First-principles data

Ru2Cl3Br3 [Amm2], neutral Br vacancy (site 2 of 2), 32-atom cell, from the pure elements by r²SCAN (remark: doubtful: it includes the strain energy of another functional's geometry) -> formation energy E_f 2.21 eV
Sc2GeSb2Se7 [P-3m1], I substituting for Se (next to 6 Sb), 14.3% I by rev-vdW-DF2 -> a-axis length 3.918 Å, unit-cell parameter c 23.71 Å, average of the 6 shortest interatomic distances from the doping site 3.413 Å, relative variation of the volume per atom 3.792 %
LuTlAsCl [R3m], freestanding sheet, 4L by r²SCAN (remark: doubtful) -> VBM depth below vacuum 5.11 eV
SrCuFeO3 [Amm2], (010) surface, 3.9 Å film by MACE-MPA-0 (machine-learned potential) -> surface energy 0.78 J m-2
YNbO4 [P21] by MACE-MPA-0 (machine-learned potential) -> ΔEf -3.17 eV/atom
CdZnSeTe (11-20) surface [R3m], film 19.7 angstroms in thickness by r²SCAN -> calculated E_gap 1.45 eV
α-lithium gallate [R-3m] by PBEsol -> volume 8.9 Å³/atom; vs experiment: LiGaO2 (Pna21): volume 10.75 Å³/atom (diffraction)
BaSeS (010) surface [Cc], film 4.9 angstroms in thickness by HSE06@PBE -> conduction band minimum below the vacuum level 3.18 eV
InGaAlN3 [P3m1] by HSE06 -> calculated width of the largest electronic gap close to EF 1.915 eV, calculated energy separation between the highest filled and lowest empty states 1.915 eV
3R-tungsten disulfide [R3m] by PBE+D3(BJ) -> harmonic mean of the directional hole effective masses 0.622 m_e; vs experiment: WS2 (single layer, P63/mmc): hole mass 0.4 m_e (monolayer, film, 110 K, ARPES)
Ta3NbO10 [Pm] by PBE0 -> calculated width of the largest electronic gap close to EF 4.178 eV, calculated energy separation between the highest filled and lowest empty states 4.178 eV
Te2GeO6 [P21/c], F substituting for O (site 1 of 3), 8.33% F by PBEsol -> a-axis length 5.243 Å, b-axis length 7.314 Å, average of the 2 shortest interatomic distances from the doping site 2.222 Å
TiNbC2 [R-3m] by r²SCAN -> electronic DOS in a window of about ±0.2 eV centered on the Fermi energy 0.299 states/eV per atom, average Fermi velocity 6.558 10⁵ m/s
beta-gallium selenide [P63/mmc], Ga-site Si, -0.8% biaxial strain in the (0001) plane, 1/16 doping by PBE+D3 (remark: doubtful: it includes the strain energy of another functional's geometry) -> ΔE_sub 1.62 eV
LuCoMnSi2 [I-4m2], neutral Co-on-Lu antisite, 25-atom host supercell, chemical potentials taken from the elemental phases by MACE-MPA-0 (machine-learned potential) -> formation energy E_f 3.90 eV
GaAlSb2 [Cm], (010) surface, 8.4 Å film by LDA (remark: doubtful: it includes the strain energy of another functional's geometry) -> surface energy 0.62 J m-2